Relaxed structures from a DFT study of interstitial Ni in Pb2ZrTiO6 (R3m)

They can include metastable forms and reference structures, such as a clean host or a free molecule. Learned potentials proposed many of the starting structures, and made any amorphous part.

A periodic cell (NiO36Pb12Ti6Zr6), relaxed in r2SCAN with forces of up to 0.22 eV/Å left:
61
Lattice="5.7339 -6.621 -4.7477 -2.867 8.2762 -4.7477 5.7339 6.621 4.7477" pbc="T T T"
O 4.178 2.484 -7.643
O 3.111 -0.034 -7.488
Ti 2.78 1.726 -6.362
Ni 1.392 4.359 -6.239
O 4.284 0.88 -5.272
O 2.742 3.308 -5.313
O 4.374 5.733 -5.277
O 7.185 5.825 -5.284
O 5.543 -1.68 -5.246
O 1.41 6.058 -5.113
Pb 2.987 -1.428 -4.946
Pb 5.637 3.427 -4.813
Zr 5.768 0.066 -3.918
Zr 2.794 4.988 -3.927
Zr 8.57 4.978 -3.885
O 7.202 8.562 -3.075
Pb 6.149 -3.135 -3.001
O 7.193 -0.93 -2.861
O 4.151 -0.764 -2.866
O 4.305 4.011 -2.904
O 7.025 4.119 -2.85
O 1.517 8.966 -2.854
O 4.272 9.067 -2.855
O 5.706 1.748 -2.82
O 3.051 6.708 -2.831
O 1.32 4.183 -2.75
Pb 3.073 1.714 -2.542
Pb -0.148 6.625 -2.511
Pb 5.623 6.643 -2.53
Pb 8.696 1.657 -2.403
Ti 0.066 3.323 -1.579
Ti 2.807 8.244 -1.552
Ti 2.91 -1.609 -1.521
Ti 8.632 -1.649 -1.499
Ti 5.81 3.309 -1.492
O 8.463 -0.008 -0.583
O 2.707 0.078 -0.601
O 4.304 2.452 -0.572
O 7.207 7.359 -0.56
O 2.911 9.915 -0.573
O 10.085 2.349 -0.528
O 7.178 2.507 -0.502
O 5.583 4.93 -0.526
O 1.475 7.393 -0.547
O 4.321 7.479 -0.525
O 4.304 12.417 -0.526
O 1.388 2.588 -0.437
Pb 0.115 0.037 -0.219
Pb 3.048 5.003 -0.15
Pb 5.913 0.012 -0.107
Pb 5.367 9.724 -0.09
Zr 2.956 1.612 0.826
Zr 8.732 1.658 0.918
Zr 5.796 6.604 0.861
O 2.892 3.396 1.872
O 7.175 5.604 1.892
O 4.194 5.793 1.897
O 5.777 8.332 1.95
O 4.298 10.605 1.925
O 8.67 3.36 2.034
Pb 5.875 3.379 2.285

A periodic cell (NiO78Pb26Ti13Zr13, charge +3, atomic moments summing to 1 μB), relaxed in r2SCAN:
131
Lattice="11.4679 -3.3105 4.7477 8.6009 1.6552 -9.4954 2.867 8.2762 9.4954" pbc="T T T"
O 9.931 2.461 -7.605
Ti 8.562 1.63 -6.264
O 7.19 0.728 -5.328
O 10.046 0.842 -5.307
O 12.955 0.761 -5.278
O 15.753 0.796 -5.304
O 8.572 3.28 -5.33
Pb 11.346 3.323 -4.803
Zr 11.436 0.026 -3.888
Zr 17.158 0.005 -3.9
Zr 8.549 4.979 -3.874
O 12.973 -0.962 -2.897
O 15.68 -0.959 -2.891
O 18.685 -0.928 -2.876
O 17.284 1.74 -2.865
O 7.096 4.026 -2.87
O 10.064 3.997 -2.881
O 5.731 1.725 -2.8
O 11.535 1.725 -2.843
O 12.8 4.087 -2.827
Pb 8.515 1.796 -2.457
Pb 14.157 1.794 -2.484
Pb 11.367 6.76 -2.488
Ti 14.323 -1.567 -1.535
Ti 17.143 3.248 -1.515
Ti 5.671 3.304 -1.508
Ti 11.402 3.349 -1.478
O 2.944 0.006 -0.61
O 14.297 0 -0.56
O 12.889 2.507 -0.552
O 18.616 2.454 -0.571
O 17.207 4.938 -0.56
O 12.956 7.362 -0.607
O 10.087 7.521 -0.576
O 8.608 -0.019 -0.523
O 10.045 2.426 -0.546
O 15.786 2.433 -0.542
O 4.323 2.505 -0.511
O 7.198 2.531 -0.55
O 11.398 4.963 -0.546
Pb 8.401 4.991 -0.169
Pb 5.628 -0.032 -0.075
Pb 11.401 0.108 -0.06
Pb 14.287 5.06 -0.084
Pb 17.123 0.049 -0.049
Zr 2.823 1.624 0.851
Zr 8.542 1.662 0.882
Zr 14.298 1.684 0.871
Zr 11.417 6.613 0.851
Zr 17.143 6.639 0.882
O 7.244 5.68 1.838
O 11.534 -1.544 1.898
O 7.106 0.712 1.902
O 4.379 0.756 1.885
O 10.116 0.781 1.886
O 12.817 0.794 1.888
O 15.847 0.775 1.881
O 2.935 3.406 1.853
O 8.618 3.386 1.945
O 14.38 3.4 1.91
O 20.113 3.372 1.923
O 12.992 5.749 1.852
O 15.697 5.707 1.895
O 18.704 5.712 1.886
O 11.584 8.373 1.85
O 9.94 5.822 1.973
Pb 14.181 -1.611 2.25
Pb 5.515 3.429 2.206
Pb 17.043 3.375 2.24
Pb 8.399 8.383 2.232
Pb 8.447 -1.579 2.271
Pb 11.442 3.278 2.288
Pb 14.18 8.263 2.269
Ti 8.653 4.928 3.094
Ti 5.686 0.039 3.221
Ti 11.405 -0.014 3.231
Ti 14.289 4.978 3.238
Ti 20.024 4.992 3.247
Pb 5.247 6.893 4.042
O 10.059 4.13 4.147
O 10.037 -0.831 4.2
O 12.937 -0.781 4.175
O 5.774 1.647 4.195
O 11.508 1.65 4.18
O 17.247 1.66 4.17
O 4.25 4.057 4.171
O 12.902 4.136 4.191
O 18.695 4.114 4.236
O 15.779 4.161 4.185
O 14.323 6.623 4.168
O 20.094 6.621 4.183
O 7.192 4.253 4.328
O 8.48 6.526 4.316
Pb 14.204 1.577 4.632
Pb 17.094 6.791 4.59
Pb 8.512 1.674 4.708
Pb 11.393 6.606 4.684
Pb 22.825 6.592 4.684
Ni 7.172 5.777 5.43
Zr 17.164 3.329 5.536
Zr 5.648 3.262 5.587
Zr 11.461 3.271 5.587
Zr 8.618 8.345 5.598
O 7.181 2.333 6.629
O 13.006 2.408 6.614
O 9.89 2.519 6.629
O 11.435 5.027 6.622
O 5.871 5.068 6.567
O 7.134 7.268 6.553
O 12.86 7.306 6.636
O 10.153 7.423 6.629
O 15.803 2.395 6.743
O 4.341 7.402 6.671
O 17.274 4.92 6.794
Pb 11.341 -0.098 7.038
Pb 14.112 5.122 6.96
Pb 8.901 4.762 7.174
Ti 14.241 1.603 7.968
Ti 5.703 6.63 7.952
Ti 11.453 6.7 7.987
O 12.893 0.775 8.933
O 14.395 3.275 8.941
O 10.066 5.737 8.935
O 15.805 5.722 8.935
O 12.908 5.782 8.911
O 18.675 5.875 8.937
O 7.171 5.806 8.959
Pb 11.421 3.339 9.486
Zr 14.293 5.003 10.391
O 12.816 4.046 11.35
O 8.657 6.694 11.406

A periodic cell (NiO36Pb12Ti6Zr6, charge +4, atomic moments summing to 1.8 μB), relaxed in r2SCAN with forces of up to 0.17 eV/Å left:
61
Lattice="5.7339 -6.621 -4.7477 -2.867 8.2762 -4.7477 5.7339 6.621 4.7477" pbc="T T T"
O 4.401 2.394 -7.594
O 1.67 2.601 -7.608
Ti 2.848 1.714 -6.246
O 5.889 -1.663 -5.288
O 4.298 0.784 -5.328
O 3.074 3.354 -5.316
O 1.356 5.67 -5.323
O 7.126 5.695 -5.315
O 4.309 5.953 -5.252
Pb 5.587 3.346 -4.937
Pb -2.484 8.24 -4.64
Zr 5.634 -0.031 -3.921
Zr 2.825 5.012 -3.904
Zr 8.599 4.988 -3.912
O 7.334 -0.681 -2.877
O 5.736 1.791 -2.944
O 1.461 3.913 -2.864
O -1.223 4.234 -2.9
O 4.461 4.224 -2.87
O 8.662 6.775 -2.895
O 4.371 8.905 -2.935
O 1.653 9.226 -2.871
O 4.31 -0.941 -2.779
Pb 8.004 1.807 -2.82
O 7.203 4.003 -2.833
O 2.796 6.723 -2.846
Pb 5.567 6.709 -2.649
Pb 5.602 -3.338 -2.506
Pb 2.77 1.706 -2.488
Pb -0.082 6.696 -2.527
Ti 2.887 -1.597 -1.568
Ti 0.062 3.391 -1.579
Ti 2.869 8.308 -1.555
Ti 8.585 -1.695 -1.525
Ti 5.655 3.379 -1.542
O 10.093 2.405 -0.668
O 8.865 0.027 -0.591
O 7.139 2.365 -0.638
O 1.446 2.453 -0.557
O 4.312 2.488 -0.623
O 4.311 7.368 -0.627
O 3.081 9.957 -0.576
O 4.257 12.536 -0.596
O 2.88 -0.006 -0.514
O 5.888 4.916 -0.502
O 1.499 7.568 -0.497
O 7.193 7.575 -0.549
Pb 5.638 10.047 -0.18
Pb 5.725 0.115 -0.117
Pb 8.48 4.93 -0.137
Pb 2.737 5.164 -0.136
Zr 5.806 6.633 0.699
Zr 8.627 1.675 0.8
Zr 2.95 1.789 0.838
O 8.571 3.418 1.82
O 2.898 3.549 1.843
O 7.364 5.835 1.806
O 4.375 5.893 2.039
O 5.657 8.287 1.962
Pb 5.732 3.402 2.306
Ni 4.404 7.444 3.063

A periodic cell (NiO36Pb12Ti6Zr6, charge +4), relaxed in HSE06 with forces of up to 0.10 eV/Å left:
61
Lattice="5.7339 -6.621 -4.7477 -2.867 8.2762 -4.7477 5.7339 6.621 4.7477" pbc="T T T"
O 4.353 2.438 -7.622
O 1.624 2.539 -7.623
Ti 2.848 1.714 -6.251
O 4.355 0.853 -5.368
O 5.913 -1.64 -5.299
O 3.04 3.355 -5.336
O 1.395 5.709 -5.314
O 7.152 5.724 -5.308
O 4.334 5.959 -5.252
Pb 5.601 3.295 -4.926
Pb -2.574 8.237 -4.675
Zr 5.538 -0.064 -3.964
Zr 2.853 5.019 -3.868
Zr 8.666 4.958 -3.906
O 7.327 3.744 -2.957
O 4.358 8.903 -2.982
O 5.609 1.742 -2.907
O 1.494 3.918 -2.862
O 4.515 4.223 -2.887
O -1.145 4.304 -2.928
O 8.706 6.724 -2.884
O 4.252 -0.972 -2.837
O 7.291 -0.551 -2.844
O 2.793 6.707 -2.8
O 1.605 9.198 -2.821
Pb 7.799 1.628 -2.714
Pb -0.163 6.662 -2.59
Pb 5.58 6.775 -2.608
Pb 5.643 -3.355 -2.452
Pb 2.776 1.677 -2.456
Ti 0.119 3.392 -1.564
Ti 8.637 -1.734 -1.48
Ti 2.898 -1.588 -1.518
Ti 5.583 3.384 -1.526
Ti 2.91 8.356 -1.512
O 8.845 0.064 -0.666
O 7.12 2.32 -0.694
O 10.063 2.432 -0.736
O 4.379 7.414 -0.675
O 3.18 10.007 -0.661
O 1.436 2.46 -0.582
O 4.282 2.576 -0.576
O 5.917 4.924 -0.554
O 4.312 12.505 -0.596
O 2.925 -0.002 -0.528
O 7.242 7.555 -0.543
O 1.646 7.723 -0.25
Pb 5.697 10.046 -0.151
Pb 8.455 4.882 -0.107
Pb 2.757 5.194 -0.073
Pb 5.693 0.036 -0.047
Zr 5.817 6.639 0.714
Zr 8.651 1.657 0.797
Zr 2.935 1.783 0.892
O 8.538 3.387 1.797
O 7.32 5.82 1.828
O 2.82 3.572 1.857
O 5.602 8.331 1.905
O 4.295 5.961 1.95
Pb 5.836 3.379 2.302
Ni 4.293 7.536 2.947

A periodic cell (NiO36Pb12Ti6Zr6, charge +3, net moment 1 μB), relaxed in HSE06 with forces of up to 0.15 eV/Å left:
61
Lattice="5.7339 -6.621 -4.7477 -2.867 8.2762 -4.7477 5.7339 6.621 4.7477" pbc="T T T"
O 4.183 2.428 -7.6
Ni 1.339 4.087 -6.394
Ti 2.926 1.584 -6.274
O 1.332 5.632 -5.357
O 2.647 3.294 -5.334
O 4.3 5.739 -5.315
O 7.104 5.69 -5.323
O 5.615 -1.699 -5.228
O 4.215 0.825 -5.242
Pb 3.042 -1.547 -4.838
Pb 5.757 3.478 -4.824
Zr 5.773 0.071 -3.866
Zr 2.841 4.942 -3.909
Zr 8.56 5.052 -3.87
O 4.153 -0.838 -2.864
O 4.257 3.98 -2.9
O 7 4.124 -2.862
O 2.737 6.677 -2.881
O 8.465 6.779 -2.859
O 4.168 9.004 -2.913
Pb 6.261 -3.03 -2.75
O 7.154 -0.94 -2.801
O 5.639 1.736 -2.797
O 1.271 4.127 -2.78
O 1.489 9.053 -2.779
O 7.113 9.178 -2.697
Pb 8.743 1.723 -2.499
Pb 3.088 1.763 -2.515
Pb 0.2 6.544 -2.46
Pb 5.769 6.705 -2.406
Ti 2.812 -1.584 -1.525
Ti 8.696 -1.618 -1.502
Ti 5.773 3.314 -1.516
Ti 2.849 8.276 -1.505
Ti 0.051 3.318 -1.447
O 9.98 2.437 -0.582
O 4.229 2.5 -0.563
O 5.552 4.95 -0.566
O 1.43 7.412 -0.55
O 2.806 -0.066 -0.492
O 8.551 -0.058 -0.516
O 1.314 2.443 -0.464
O 7.091 2.508 -0.514
O 7.177 7.324 -0.544
O 4.289 7.475 -0.54
O 2.921 9.895 -0.515
O 4.228 12.453 -0.535
Pb 3.085 4.939 -0.154
Pb 5.85 -0.062 -0.066
Pb 0.162 0.109 -0.075
Pb 5.393 9.764 0.145
Zr 8.541 1.633 0.747
Zr 2.952 1.593 0.873
Zr 5.803 6.554 0.866
O 2.773 3.389 1.853
O 7.203 5.581 1.909
O 4.186 5.727 1.899
O 5.605 8.328 1.883
O 4.256 10.657 1.902
O 8.646 3.249 2.043
Pb 5.837 3.277 2.328

A periodic cell (NiO36Pb12Ti6Zr6, charge +2), relaxed in HSE06 with forces of up to 0.12 eV/Å left:
61
Lattice="5.7339 -6.621 -4.7477 -2.867 8.2762 -4.7477 5.7339 6.621 4.7477" pbc="T T T"
O 4.206 2.439 -7.629
Ni 1.386 4.109 -6.439
Ti 2.931 1.613 -6.28
O 2.699 3.301 -5.361
O 1.365 5.661 -5.379
O 4.239 0.83 -5.282
O 7.145 5.735 -5.336
O 4.342 5.79 -5.309
O 5.66 -1.706 -5.227
Pb 3.084 -1.576 -4.842
Pb 5.798 3.453 -4.821
Zr 5.791 0.084 -3.881
Zr 2.847 4.937 -3.947
Zr 8.589 5.047 -3.862
Pb 6.254 -3.019 -2.946
O 4.203 -0.83 -2.883
O 5.688 1.779 -2.858
O 4.269 3.999 -2.903
O 6.996 4.171 -2.879
O 2.746 6.675 -2.915
O 8.473 6.787 -2.879
O 4.188 8.997 -2.898
O 7.245 -0.872 -2.846
O 1.276 4.112 -2.821
O 1.5 9.017 -2.835
O 7.158 9.176 -2.739
Pb 8.772 1.693 -2.456
Pb 3.098 1.779 -2.52
Pb 0.226 6.612 -2.496
Pb 5.822 6.675 -2.424
Ti 2.842 -1.604 -1.522
Ti 8.65 -1.633 -1.48
Ti 0.067 3.328 -1.505
Ti 5.785 3.328 -1.513
Ti 2.872 8.303 -1.511
O 10.022 2.45 -0.554
O 4.29 2.465 -0.588
O 5.601 4.954 -0.575
O 1.432 7.412 -0.591
O 7.18 7.368 -0.559
O 2.851 -0.065 -0.525
O 8.62 -0.024 -0.541
O 1.361 2.467 -0.491
O 7.133 2.519 -0.549
O 4.262 7.439 -0.542
O 2.86 9.885 -0.517
O 4.261 12.427 -0.544
Pb 0.122 0.14 -0.076
Pb 3.106 5.055 -0.141
Pb 5.81 -0.047 -0.048
Pb 5.413 9.777 0.09
Zr 8.551 1.648 0.782
Zr 2.952 1.622 0.854
Zr 5.833 6.589 0.873
O 2.86 3.396 1.852
O 7.229 5.595 1.896
O 4.251 5.711 1.873
O 5.646 8.319 1.925
O 4.265 10.685 1.948
O 8.684 3.291 1.997
Pb 5.775 3.412 2.316

A periodic cell (NiO36Pb12Ti6Zr6, charge +1, net moment 1 μB), relaxed in HSE06:
61
Lattice="5.7339 -6.621 -4.7477 -2.867 8.2762 -4.7477 5.7339 6.621 4.7477" pbc="T T T"
O 4.229 2.466 -7.628
Ni 1.36 4.099 -6.394
Ti 2.864 1.609 -6.227
O 5.65 -1.681 -5.275
O 4.288 0.817 -5.313
O 2.844 3.243 -5.261
O 1.365 5.813 -5.271
O 4.325 5.794 -5.343
O 7.15 5.788 -5.297
Pb 2.979 -1.646 -4.766
Pb 5.67 3.403 -4.772
Pb 2.97 8.199 -4.788
Zr 5.726 0.06 -3.872
Zr 2.794 4.943 -3.915
Zr 8.55 5.01 -3.853
O 4.189 -0.858 -2.869
O 7.217 -0.877 -2.876
O 5.691 1.781 -2.872
O 4.306 4.053 -2.888
O 7.022 4.128 -2.856
O 2.886 6.693 -2.886
O 8.629 6.738 -2.862
O 4.216 9.029 -2.897
Pb 6.239 -3.054 -2.802
O 1.325 4.098 -2.797
O 1.528 9.013 -2.836
O 7.201 9.033 -2.813
Pb 2.962 1.811 -2.469
Pb 8.662 1.678 -2.424
Pb -0.013 6.548 -2.443
Pb 5.668 6.66 -2.408
Ti 2.861 -1.597 -1.478
Ti 8.687 -1.641 -1.477
Ti 0.03 3.308 -1.481
Ti 5.761 3.319 -1.495
Ti 2.798 8.267 -1.517
O 8.563 -0.001 -0.575
O 4.275 2.484 -0.587
O 7.134 2.494 -0.566
O 10.009 2.472 -0.558
O 5.633 4.952 -0.551
O 1.445 7.404 -0.575
O 4.292 7.442 -0.56
O 7.193 7.377 -0.551
O 4.273 12.429 -0.552
O 2.815 -0.008 -0.539
O 1.374 2.484 -0.509
O 2.902 9.896 -0.546
Pb 3.024 5.053 -0.098
Pb 0.123 0.078 -0.003
Pb 5.383 9.758 0.052
Zr 8.6 1.628 0.828
Zr 2.957 1.619 0.872
Zr 5.785 6.591 0.899
O 2.854 3.408 1.863
O 8.544 3.354 1.928
O 4.198 5.748 1.877
O 7.213 5.664 1.907
O 5.673 8.341 1.916
O 4.311 10.711 1.915
Pb 5.91 3.331 2.322

A periodic cell (NiO36Pb12Ti6Zr6), relaxed in HSE06 with forces of up to 0.12 eV/Å left:
61
Lattice="5.7339 -6.621 -4.7477 -2.867 8.2762 -4.7477 5.7339 6.621 4.7477" pbc="T T T"
O 4.248 2.223 -7.7
Ti 2.876 1.661 -6.245
O 2.905 3.314 -5.377
O 5.741 -1.769 -5.33
O 4.276 0.799 -5.3
O 4.117 5.918 -5.313
O 1.34 5.777 -5.229
O 6.947 5.724 -5.137
Pb 5.913 3.385 -4.903
Pb 0.12 3.133 -4.78
Zr 5.643 0.023 -3.859
Zr 2.925 4.896 -3.905
Zr 8.688 4.903 -3.906
O 7.189 -0.981 -2.981
O 7.196 3.884 -2.966
O 1.426 3.939 -2.886
O 4.47 4.109 -2.872
O 1.395 8.905 -2.866
O 4.177 9.046 -2.888
O 7.258 8.96 -2.912
O 4.269 -0.992 -2.799
O 2.822 6.633 -2.822
O 8.485 6.562 -2.794
O 5.775 1.65 -2.716
Pb 2.508 1.485 -2.582
Pb 5.98 6.588 -2.63
Pb 5.842 -3.185 -2.524
Pb 8.417 1.663 -2.507
Pb 0.01 6.851 -2.543
Pb 3.302 11.369 -2.474
Ti 2.913 8.22 -1.557
Ti 2.957 -1.689 -1.505
Ti 8.617 -1.729 -1.543
Ti -0.075 3.256 -1.532
Ti 5.711 3.307 -1.524
O 6.13 5.092 -0.836
O 2.796 -0.019 -0.622
O 8.419 -0.026 -0.581
O 1.39 2.404 -0.565
O 10.045 2.395 -0.581
O 1.42 7.398 -0.558
O 2.819 9.874 -0.621
O 4.243 12.464 -0.558
O 7.196 2.556 -0.54
Pb 2.43 5.143 -0.539
O 4.23 7.397 -0.538
O 7.179 7.574 -0.531
O 4.374 2.674 -0.373
Pb 0.125 -0.051 -0.108
Pb 5.877 -0.132 -0.117
Pb 8.487 4.9 -0.148
Zr 2.888 1.647 0.819
Zr 8.684 1.579 0.802
Zr 5.628 6.426 0.757
Ni 4.151 4.061 1.005
O 7.27 5.735 1.762
O 5.828 8.22 1.846
O 4.399 10.562 1.849
O 8.542 3.312 1.916
O 4.231 5.664 2.028
O 2.648 3.196 2.136

A periodic cell (NiO36Pb12Ti6Zr6, charge +2, net moment 2 μB), relaxed in HSE06 with forces of up to 0.13 eV/Å left:
61
Lattice="5.7339 -6.621 -4.7477 -2.867 8.2762 -4.7477 5.7339 6.621 4.7477" pbc="T T T"
O 4.221 2.404 -7.606
Ni 1.333 4.076 -6.413
Ti 2.927 1.6 -6.239
O 4.256 0.798 -5.28
O 2.774 3.248 -5.295
O 7.128 5.732 -5.314
O 1.347 5.75 -5.304
O 4.314 5.77 -5.322
O 5.658 -1.704 -5.234
Pb 3.028 -1.603 -4.784
Pb 5.735 3.459 -4.798
Zr 5.753 0.079 -3.877
Zr 2.833 4.948 -3.911
Zr 8.568 5.044 -3.867
O 4.182 -0.852 -2.871
O 4.291 4.025 -2.89
O 7.027 4.105 -2.873
O 2.771 6.677 -2.874
O 4.189 8.994 -2.912
O 7.181 -0.93 -2.839
O 5.641 1.756 -2.832
O 1.295 4.085 -2.805
O 8.516 6.742 -2.849
O 1.497 9.023 -2.822
O 7.153 9.068 -2.81
Pb 6.265 -2.988 -2.733
Pb 8.715 1.748 -2.482
Pb 3.051 1.79 -2.503
Pb 0.186 6.639 -2.471
Pb 5.803 6.736 -2.425
Ti 2.849 -1.58 -1.487
Ti 8.711 -1.609 -1.492
Ti 5.763 3.327 -1.507
Ti 2.875 8.289 -1.497
Ti 0.049 3.33 -1.437
O 8.578 -0.027 -0.566
O 4.247 2.512 -0.567
O 7.104 2.485 -0.557
O 9.986 2.461 -0.58
O 5.606 4.949 -0.56
O 1.438 7.427 -0.555
O 4.288 7.455 -0.555
O 2.84 -0.023 -0.526
O 1.335 2.449 -0.479
O 7.181 7.361 -0.548
O 2.938 9.898 -0.538
O 4.255 12.453 -0.54
Pb 3.083 5.007 -0.147
Pb 5.804 -0.063 -0.046
Pb 0.109 0.125 -0.015
Pb 5.453 9.798 0.172
Zr 8.552 1.635 0.774
Zr 2.939 1.614 0.871
Zr 5.805 6.573 0.872
O 8.556 3.314 1.947
O 2.773 3.401 1.856
O 7.211 5.646 1.913
O 4.201 5.712 1.876
O 5.617 8.339 1.877
O 4.288 10.661 1.894
Pb 5.909 3.342 2.32

A periodic cell (NiO36Pb12Ti6Zr6, charge +3, net moment 1 μB), relaxed in DD-RSH-CAM with forces of up to 0.15 eV/Å left:
61
Lattice="5.7339 -6.621 -4.7477 -2.867 8.2762 -4.7477 5.7339 6.621 4.7477" pbc="T T T"
O 4.185 2.414 -7.601
Ni 1.338 4.086 -6.413
Ti 2.923 1.572 -6.27
O 2.654 3.296 -5.353
O 1.329 5.628 -5.368
O 7.107 5.703 -5.319
O 4.308 5.753 -5.317
O 5.62 -1.701 -5.241
O 4.206 0.815 -5.247
Pb 3.067 -1.535 -4.823
Pb 5.756 3.488 -4.798
Pb 2.971 8.197 -4.785
Zr 5.769 0.08 -3.859
Zr 2.827 4.934 -3.899
Zr 8.553 5.058 -3.859
O 4.159 -0.844 -2.863
O 4.256 3.986 -2.905
O 6.992 4.125 -2.863
O 2.732 6.672 -2.887
O 4.166 8.993 -2.92
Pb 6.303 -2.999 -2.765
O 7.17 -0.938 -2.825
O 5.639 1.749 -2.807
O 1.264 4.113 -2.778
O 8.471 6.776 -2.847
O 1.498 9.039 -2.802
O 7.115 9.186 -2.716
Pb 8.754 1.731 -2.485
Pb 3.095 1.772 -2.495
Pb 0.205 6.538 -2.443
Pb 5.76 6.703 -2.375
Pb 2.966 11.561 -2.387
Ti 2.803 -1.582 -1.521
Ti 8.696 -1.617 -1.493
Ti 5.769 3.312 -1.516
Ti 2.84 8.277 -1.505
Ti 0.045 3.313 -1.445
O 9.974 2.446 -0.582
O 4.231 2.5 -0.566
O 5.563 4.946 -0.566
O 1.417 7.417 -0.562
O 2.806 -0.064 -0.504
O 8.563 -0.049 -0.534
O 1.306 2.447 -0.466
O 7.092 2.504 -0.534
O 7.167 7.332 -0.546
O 4.271 7.467 -0.549
O 2.908 9.892 -0.534
O 4.223 12.456 -0.542
Pb 0.174 0.12 -0.057
Pb 3.111 4.95 -0.139
Pb 5.376 9.75 0.161
Zr 8.524 1.627 0.732
Zr 2.948 1.585 0.879
Zr 5.802 6.55 0.879
O 2.781 3.383 1.855
O 7.218 5.597 1.91
O 4.196 5.706 1.9
O 5.595 8.32 1.884
O 4.246 10.649 1.89
O 8.644 3.245 2.031

A periodic cell (NiO36Pb12Ti6Zr6, charge +2), relaxed in DD-RSH-CAM with forces of up to 0.13 eV/Å left:
61
Lattice="5.7339 -6.621 -4.7477 -2.867 8.2762 -4.7477 5.7339 6.621 4.7477" pbc="T T T"
O 4.214 2.423 -7.628
Ni 1.387 4.107 -6.448
Ti 2.93 1.611 -6.271
O 2.704 3.298 -5.366
O 1.358 5.66 -5.378
O 4.236 0.835 -5.273
O 7.149 5.741 -5.338
O 4.35 5.795 -5.321
O 5.655 -1.707 -5.244
Pb 3.098 -1.585 -4.811
Pb 5.785 3.46 -4.794
Pb 2.934 8.211 -4.773
Zr 5.788 0.093 -3.88
Zr 2.84 4.932 -3.942
Zr 8.584 5.059 -3.854
Pb 6.286 -3 -2.908
O 7.237 -0.883 -2.86
O 4.206 -0.835 -2.887
O 5.684 1.779 -2.856
O 4.27 3.997 -2.918
O 7 4.162 -2.884
O 2.732 6.67 -2.926
O 8.481 6.783 -2.867
O 4.185 8.986 -2.91
O 1.284 4.099 -2.818
O 1.506 9.018 -2.844
O 7.159 9.177 -2.767
Pb 3.101 1.786 -2.501
Pb 0.228 6.613 -2.478
Pb 8.77 1.703 -2.448
Pb 5.812 6.691 -2.398
Ti 2.843 -1.604 -1.514
Ti 8.662 -1.628 -1.482
Ti 0.066 3.327 -1.494
Ti 5.787 3.325 -1.516
Ti 2.868 8.311 -1.514
O 8.616 -0.022 -0.564
O 4.283 2.477 -0.597
O 7.13 2.515 -0.563
O 10.007 2.457 -0.578
O 5.603 4.955 -0.584
O 1.425 7.42 -0.599
O 4.255 7.433 -0.563
O 7.173 7.373 -0.566
O 4.257 12.436 -0.557
O 2.864 -0.064 -0.526
O 1.345 2.458 -0.492
O 2.873 9.891 -0.54
Pb 3.125 5.062 -0.128
Pb 0.118 0.151 -0.037
Pb 5.415 9.778 0.116
Zr 8.541 1.643 0.773
Zr 2.955 1.618 0.857
Zr 5.84 6.58 0.881
O 2.848 3.387 1.852
O 7.239 5.605 1.897
O 4.251 5.706 1.865
O 5.637 8.318 1.91
O 4.267 10.679 1.92
O 8.673 3.284 1.982
Pb 5.795 3.407 2.341

A periodic cell (NiO36Pb12Ti6Zr6, charge +2, net moment 2 μB), relaxed in DD-RSH-CAM with forces of up to 0.18 eV/Å left:
61
Lattice="5.7339 -6.621 -4.7477 -2.867 8.2762 -4.7477 5.7339 6.621 4.7477" pbc="T T T"
O 4.228 2.405 -7.612
Ni 1.366 4.092 -6.457
Ti 2.958 1.597 -6.247
O 4.263 0.815 -5.272
O 2.783 3.255 -5.318
O 1.354 5.75 -5.323
O 4.345 5.789 -5.332
O 7.15 5.751 -5.331
O 5.646 -1.72 -5.229
Pb 3.073 -1.636 -4.772
Pb 5.752 3.464 -4.793
Pb 2.923 8.183 -4.789
Zr 5.771 0.084 -3.895
Zr 2.844 4.935 -3.929
Zr 8.576 5.058 -3.865
O 7.198 -0.934 -2.868
O 4.193 -0.835 -2.878
O 5.648 1.767 -2.857
O 4.288 4.016 -2.907
O 7.02 4.126 -2.889
O 2.751 6.667 -2.906
O 4.19 8.979 -2.922
O 7.156 9.082 -2.856
Pb 6.314 -2.979 -2.815
O 1.293 4.09 -2.809
O 8.519 6.749 -2.848
O 1.502 9.007 -2.847
Pb 8.753 1.728 -2.476
Pb 3.102 1.783 -2.514
Pb 0.232 6.641 -2.487
Pb 5.828 6.748 -2.405
Ti 2.851 -1.572 -1.492
Ti 8.699 -1.616 -1.497
Ti 0.061 3.331 -1.453
Ti 5.778 3.329 -1.525
Ti 2.887 8.314 -1.514
O 8.592 -0.022 -0.6
O 4.26 2.506 -0.591
O 7.11 2.498 -0.583
O 9.982 2.462 -0.605
O 5.614 4.952 -0.571
O 1.44 7.424 -0.585
O 4.276 7.447 -0.569
O 7.181 7.384 -0.568
O 2.931 9.894 -0.554
O 4.268 12.443 -0.563
O 2.863 -0.029 -0.527
O 1.317 2.461 -0.46
Pb 3.13 5.05 -0.155
Pb 0.085 0.161 0.008
Pb 5.444 9.8 0.177
Zr 8.525 1.632 0.75
Zr 2.954 1.616 0.853
Zr 5.835 6.58 0.865
O 4.227 5.708 1.85
O 8.578 3.317 1.909
O 2.791 3.387 1.856
O 7.224 5.645 1.912
O 5.619 8.344 1.865
O 4.288 10.657 1.872
Pb 5.887 3.396 2.332
